thortveitite-type Mn₂P₂O₇ by r²SCAN0 => calculated min. direct gap 6.70 eV
WCl₆ (R3̄) by rev-vdW-DF2 => calculated min. direct gap 1.60 eV
chalcopyrite ZnGeAs₂ by r²SCAN0 => calculated min. direct gap 1.97 eV; vs experimental value: band gap = 1.15 eV
Cs₂CuNbSe₄ (Fddd), after r2SCAN+rVV10 structural relaxation by PBE0 => calculated min. direct gap 3.62 eV
Pb₄(BO₃)₂(SO₄) (P2₁/c) by r²SCAN+rVV10, corrected for spin-orbit coupling => calculated min. direct gap 3.36 eV; vs experimental value: band gap = 4.03 eV (monoclinic)
scheelite-type BaMoO₄ by B3LYP => calculated min. direct gap 5.93 eV; vs experimental value: optical gap = 4.5 eV (scheelite, powder, ball-milled 5 h at 500 rpm, crystallite size 24 nm, UV-Vis absorption)
RbY(TeO₃)₂ (Pnma), r2SCAN-optimized structure by HISS => calculated min. direct gap 4.75 eV
n = 2 Ruddlesden–Popper Sr₃Ti₂O₇ by r²SCANh => calculated min. direct gap 3.49 eV
CsTmZnTe3 (Cmcm), on the r2SCAN+rVV10 structure by CAM-B3LYP (remark: 4f levels left out) => calculated min. direct gap 4.63 eV
Zn₂MoO₄(SeO₃) (P2₁), r2SCAN-optimized structure by LC-ωPBE => calculated min. direct gap 10.78 eV
Tl₄Ta₂S₁₁ (P1̄), after r2SCAN+rVV10 structural relaxation by LC-ωPBE => calculated min. direct gap 6.81 eV
CuN3 (I41/a) by HSEsol => calculated min. direct gap 3.05 eV; vs experimental value: band gap = 4.17 eV
rock salt SrO (Fm3̄m), r2SCAN-optimized structure by DD-RSH-CAM with spin-orbit coupling => calculated min. direct gap 6.43 eV; vs experimental value: smallest direct gap = 5.79 eV (NaCl type, single crystal, 2 K, direct gap at X point)
Dy₄GaSbS₉ (Aea2) by HSE06, corrected for spin-orbit coupling (remark: 4f levels left out) => calculated min. direct gap 3.11 eV; vs experimental value: band gap = 2.58 eV (orthorhombic)
SnGeS3 (P21/c) by rVV10 => calculated min. direct gap 1.42 eV; vs experimental value: band gap = 2.23 eV
AlOCl (Pmmn) by DFT (r2SCAN) => calculated min. direct gap 6.94 eV